Simulation summary

PBEsol predicts that 27R-SiC (-2% strain applied along the [0001] axis) has a V/N of 10.2 Å³ per atom. Experimentally, unstrained SiC (27-layer polytype, R3m) has a volume of 10.34 Å³/atom (diffraction). r2SCAN gives Ba₂SrH₃O₃Br₃ (R3, No. 146) (+1% strain applied along the [112̄0] axis) a lowest optical phonon frequency at Γ (imaginary shown as negative) of 42.23 1/cm, a direction-averaged optical dielectric constant of 3.026 and a polarization-averaged long-wavelength refractive index of 1.740.